DFT results

When Rb2Zn3Se4O12 (P21/c, monoclinic) is calculated with r2SCANh, the a-axis lattice constant is 14.076 Å, the unit-cell parameter b is 7.078 Å, the cell parameter along the c axis is 14.851 Å and the crystallographic angle β is 94.93 degrees. We ran DFT-r2SCAN on cubic calcium titanium trioxide and found that its a-axis lattice constant is 3.851 Å. Experiment gives it a = 3.81 Å (perovskite (E2_1), indexed as cubic perovskite type). When Ca2Mg5Si8O24H2 (C2/m, monoclinic) is calculated with r2SCAN0, the a-axis lattice constant is 9.801 Å, the unit-cell parameter b is 17.943 Å, the cell parameter along the c axis is 5.253 Å and the crystallographic angle β is 104.70 degrees. We ran PBE+D3 on VRu2Si (Fm-3m, cubic) and found that its a-axis lattice constant is 5.872 Å. When monoclinic KClO3 (P21/m) is calculated with MS2, the a-axis lattice constant is 4.671 Å, the unit-cell parameter b is 5.598 Å, the cell parameter along the c axis is 7.084 Å and the crystallographic angle β is 109.11 degrees. Experimentally, it has a = 4.657, b = 5.591, c = 7.099 Å (single crystal, single-crystal X-ray diffraction, on the paper's own axes). When layered lithium cobalt dioxide is calculated with r2SCAN+D3, the a-axis lattice constant is 2.799 Å and the cell parameter along the c axis is 13.841 Å. As measured, LiCoO2 (R-3m) has a = 2.817, c = 14.045 Å (layered rhombohedral). We ran LAK on orthorhombic molybdenum hemicarbide and found that its a-axis lattice constant is 4.760 Å, its unit-cell parameter b is 6.106 Å and its cell parameter along the c axis is 5.250 Å. Experimentally, it has a = 4.737, b = 6.032, c = 5.202 Å (powder XRD, on the paper's own axes). We ran DFT-r2SCAN on RbFeMo2O8 (P-3m1) and found that its a-axis lattice constant is 5.700 Å and its cell parameter along the c axis is 7.458 Å. Experimentally, RbFeMo2O8 (P-3m1) has a = 5.69, c = 7.48 Å. When La10OSe14 (I41/acd, tetragonal) is calculated with PBE+D3, the a-axis lattice constant is 15.805 Å and the cell parameter along the c axis is 20.915 Å. In the lab, it shows a = 15.888, c = 21.014 Å (153 K, diffraction). When orthorhombic palladium monogermanide is calculated with vdW-DF2, the a-axis lattice constant is 6.108 Å, the unit-cell parameter b is 3.740 Å and the cell parameter along the c axis is 6.595 Å. As measured, it has a = 5.8, b = 3.5 Å (powder, X-ray diffraction, on the paper's own axes). When SnGaKSe4 (I222, orthorhombic) is calculated with MS2, the a-axis lattice constant is 6.473 Å, the unit-cell parameter b is 8.298 Å and the cell parameter along the c axis is 8.283 Å. When MnCoNiLi3O6 (C2, monoclinic) is calculated with revPBE+D3, the a-axis lattice constant is 4.939 Å, the unit-cell parameter b is 8.577 Å, the cell parameter along the c axis is 4.962 Å and the crystallographic angle β is 109.51 degrees. When α-beryllium dihydride is calculated with PBE+D3, the a-axis lattice constant is 3.956 Å, the unit-cell parameter b is 8.725 Å and the cell parameter along the c axis is 7.484 Å. Experimentally, it has a = 4.16, b = 9.082, c = 7.707 Å (diffraction, on the paper's own axes). We ran r2SCAN+D4 on disodium peroxide (P-62m, hexagonal) and found that its a-axis lattice constant is 6.143 Å and its cell parameter along the c axis is 4.425 Å. Experiment gives Na2O2 (P-62m) a = 6.22, c = 4.47 Å. When Cu2CsI3 (Cmcm, orthorhombic) is calculated with r2SCAN+D3, the a-axis lattice constant is 10.108 Å, the unit-cell parameter b is 13.123 Å and the cell parameter along the c axis is 6.187 Å. In the lab, Cu2CsI3 (Cmcm) shows a = 10.505, b = 13.147, c = 6.072 Å (diffraction, on the paper's own axes). When ferrite (elemental iron) is calculated with HSE06+D3, the a-axis lattice constant is 2.879 Å. In experiments on it, a = 2.87 Å (298 K).